Simulation summary

According to r2SCAN meta-GGA, PbHg2Pt3 (space group P6/mmm, no. 191) has an average volume per atom of 21.4 A^3/atom.
At the r2SCAN meta-GGA level, Mo6SiP8 (space group P31m, no. 157) shows an average volume per atom of 15.6 A^3/atom.
At the r2SCAN meta-GGA level, RhYP (space group P63/mmc, no. 194) shows an average volume per atom of 18.6 A^3/atom.
At the r2SCAN meta-GGA level, Sc2KCsO4 (space group Pm, no. 6) shows an average volume per atom of 15.0 A^3/atom.
At the r2SCAN meta-GGA level, AlPt7 (space group P4/mmm, no. 123) shows an average volume per atom of 15.0 A^3/atom.
According to r²SCAN+D4, AuAgH2S2 (space group P2/c, no. 13) has an average volume per atom of 18.3 A^3/atom.
According to r2SCAN meta-GGA, ZnLiI5 (space group C2, no. 5) has an average volume per atom of 45.0 A^3/atom.
At the DFT (PBEsol) level, Th2SbTe5 (space group Amm2, no. 38) shows an average volume per atom of 30.4 A^3/atom.
At the r2SCAN meta-GGA level, RbSeO2F (space group Cmc21) shows an average volume per atom of 18.4 A^3/atom.
At the r²SCAN+rVV10 level, GaZnSbTe (space group R3m, no. 160) shows an average volume per atom of 28.3 A^3/atom.
At the r2SCAN meta-GGA level, TiNbMo2 (space group Fm-3m) shows an average volume per atom of 16.2 A^3/atom.
According to r2SCAN meta-GGA, PtYP (space group P-6m2, no. 187) has an average volume per atom of 19.0 A^3/atom.
According to r2SCAN meta-GGA, MgBaNH (space group R3m, no. 160) has an average volume per atom of 17.1 A^3/atom.
According to r²SCAN+D4, vanadium antimonate (space group P21/m, no. 11) has an average volume per atom of 15.6 A^3/atom.
According to HSE06 hybrid DFT, TaBa2SbO6 (space group R3, no. 146) has an average volume per atom of 16.4 A^3/atom.
At the r2SCAN meta-GGA level, BeB2C2 (space group Pmm2, no. 25) shows an average volume per atom of 7.9 A^3/atom.
According to r²SCAN+rVV10, tin(II) hydroxide chloride (space group C2/m, no. 12) has an average volume per atom of 17.1 A^3/atom.
At the r²SCAN+rVV10 level, Be3Mg4Si3O13 (space group P-43n, no. 218) shows an average volume per atom of 10.8 A^3/atom.
At the vdW-DF3-opt2 level, IrTlO4 (space group P2/m, no. 10) shows an average volume per atom of 12.7 A^3/atom.
At the DFT (PBEsol) level, ThBeSi (space group P-6m2) shows an average volume per atom of 18.6 A^3/atom.
According to r2SCAN meta-GGA, Pd2Au (space group Pnma) has an average volume per atom of 15.8 A^3/atom.
According to DFT (PBEsol), InAcSr (space group I4mm, no. 107) has an average volume per atom of 37.8 A^3/atom.
At the r²SCAN+rVV10 level, Ga2Nb3 (space group P4/mbm, no. 127) shows an average volume per atom of 16.6 A^3/atom. When it is measured, the volume is 16.77 Å³/atom (diffraction).
At the HSE06 hybrid DFT level, GeSi (space group P63mc) shows an average volume per atom of 21.4 A^3/atom.
At the r²SCAN+rVV10 level, Be2CaCl6 (space group Cm, no. 8) shows an average volume per atom of 26.9 A^3/atom.
At the r2SCAN meta-GGA level, ZrMgSe2 (space group P63/mmc, no. 194) shows an average volume per atom of 20.3 A^3/atom.
According to r2SCAN meta-GGA, SnIn7Ca (space group Fmm2, no. 42) has an average volume per atom of 26.6 A^3/atom.
At the r2SCAN meta-GGA level, KBa3Bi4O12 (space group R-3m) shows an average volume per atom of 16.2 A^3/atom.
At the DFT-LDA level, PTO (space group P4mm, no. 99) shows an average volume per atom of 12.1 A^3/atom. As measured, PbTiO3 (P4mm) has a volume of 12.62 Å³/atom (298 K, diffraction).
According to r2SCAN meta-GGA, Pt2Ra (space group Fd-3m, no. 227) has an average volume per atom of 22.3 A^3/atom.
At the r2SCAN meta-GGA level, Ba2SiTe4 (space group P21/m) shows an average volume per atom of 37.9 A^3/atom.
At the r²SCAN+rVV10 level, Hg3(BO3)Cl (space group R3m) shows an average volume per atom of 19.9 A^3/atom.